First-principles data

Calculations on hexagonal sodium peroxide (NaO) in P6̄2m, #189 (under biaxial strain of -1.6% in the (112̄0) plane) with DFT-LDA yield an atomic volume of 11.2 Å³/atom. Measurements on unstrained NaO (P-62m) find a volume of 12.40 Å³/atom (diffraction). With GGA-PBE, we obtain for SnGeSi6 in R3m an atomic volume of 22.5 Å³/atom.